Simulation summary

[PET-OMAD-S+D3(BJ) (machine-learned potential)] trigonal GaIn3Se3S [P3m1], ε_biax = +0.5% in the (0001) plane: E(ε) − E(0) = 0.363 meV/atom, average in-plane normal stress (+ tensile, − compressive) = 0.447 GPa
[SevenNet-l3i5+D3(BJ) (machine-learned potential)] cubic TiGeO4 [F-43m]: average volume per atom = 23 A^3/atom
[r2SCAN meta-GGA] MgI2, sheet: directional harmonic mean hole mass ⟨1/m_h*⟩⁻¹ = 0.641 m0
[DFT (PBE)] face-centered cubic Pt: average volume per atom = 16 A^3/atom; vs lab value: volume 15.09 Å³/atom (diffraction)
[HSE06@PBE] cubic Ca3NAs, keeping the Ca3NP lattice: calculated direct gap E_g,dir = 1.765 eV
[DFT-LDA] orthorhombic NiPtCoMn [Pmm2], ε_biax = -0.5% in the (100) plane: near-Fermi-level density of states (DOS, window half-width ≈ 0.2 eV) = 1.444 states/eV per atom, Fermi velocity averaged over the Fermi surface = 1.941 10⁵ m/s, spin polarisation near the Fermi level = -0.34 %, max. atomic spin moment m_s = 3.010 μ_B
[rev-vdW-DF2] orthorhombic Ge4SSe3 [Pmc21]: conduction-band effective mass = 0.24 m0
[PET-OMAD-S (machine-learned potential)] orthorhombic Pb2MgS3 [Pmn21]: isotropic shear modulus μ (Hill approximation) = 21.69 GPa, E_VRH = 55.31 GPa, Hill-averaged Poisson ratio = 0.275, polycrystalline longitudinal sound velocity = 3.365 km/s, isotropic aggregate V_S = 1.874 km/s, Debye temperature Θ_D from the average sound velocity = 215.5 K
[DFT (PBEsol)] TiV3O8 [P2/m], -0.75% biaxial strain in the (001) plane: magnetic moment = 0.2 μB/atom
[DFT (PBE)] cubic TiSiO4 [F-43m], under +3.6% shear between [110] and [001]: calculated direct gap E_g,dir = 4.211 eV
[revPBE] cubic Na3Sb [Fm-3m]: calculated bandgap energy = 0.6 eV; vs lab value: Na3Sb (hexagonal, Na3As type, P63/mmc): band gap 1.1 eV (n-type)
[DFT (PBE)] hexagonal AlGaSc2O6 [P-6m2], -0.8% axial strain in the [0001] direction: conduction-band effective mass = 0.56 m0
[Stillinger-Weber (force field)] rhombohedral Zn5S3Se2 [R3m]: average volume per atom = 21 A^3/atom
[PET-OMAD-S (machine-learned potential)] orthorhombic Ga2TeS [Fmmm]: average volume per atom = 24 A^3/atom
[DFT (PBE)] trigonal Fe2NaO3 [P-3m1], +1.5% axial strain in the [1-100] direction (remark: not the ground state): mean transverse strain ε_trans = -0.432 %
[SevenNet-0 (machine-learned potential)] trigonal Co3Pt2Ge2Si3 [P3m1]: elastic tensor component C11 = 87.26 GPa, elastic tensor component C12 = 123.8 GPa, elastic tensor component C13 = 105.4 GPa, elastic tensor component C33 = 195.0 GPa, elastic tensor component C44 = 26.82 GPa
[MACE-MPA-0 (machine-learned potential)] rock salt CsI, ε_biax = -3% in the (001) plane (remark: without LO-TO splitting): highest-frequency Γ mode without LO–TO splitting = 80 cm-1; vs lab value: unstrained CsI (Pm-3m): highest zone-centre phonon 63.71 cm⁻¹ (measured phonon dispersion)
[AM05] cubic SnCaO3: average volume per atom = 13 A^3/atom; vs lab value: volume 10.97 Å³/atom (diffraction)
[MACE-MPA-0 (machine-learned potential)] BaHfAl4 [F-43m]: isotropic shear modulus μ (Hill approximation) = 36.41 GPa, E_VRH = 94.05 GPa, elastic tensor component C11 = 122.8 GPa, elastic tensor component C12 = 51.44 GPa, elastic tensor component C44 = 36.90 GPa, Hill-averaged Poisson ratio = 0.292
[DFT (PBE)] monoclinic VTaO5 [P21/m], ε_biax = +2% in the (100) plane: average volume per atom = 14 A^3/atom; vs lab value: unstrained VTaO5 (Pnma): volume 16.19 Å³/atom (diffraction)
[WC] trigonal MoTi2N3 [P-3m1], at p = 3 GPa: near-Fermi-level density of states (DOS, window half-width ≈ 0.2 eV) = 0.506 states/eV per atom
[DFT (PBE)] HgZnTe2 [R3m]: enthalpy of formation = -0.3 eV/atom
[DFT (PBE)] orthorhombic NbVO4 [Imm2] (remark: doubtful): near-Fermi-level density of states (DOS, window half-width ≈ 0.2 eV) = 0.174 states/eV per atom, spin polarisation near the Fermi level = 85.48 %
[PET-OMAD-S (machine-learned potential)] MgGaTe2I [P2/m]: average volume per atom = 31 A^3/atom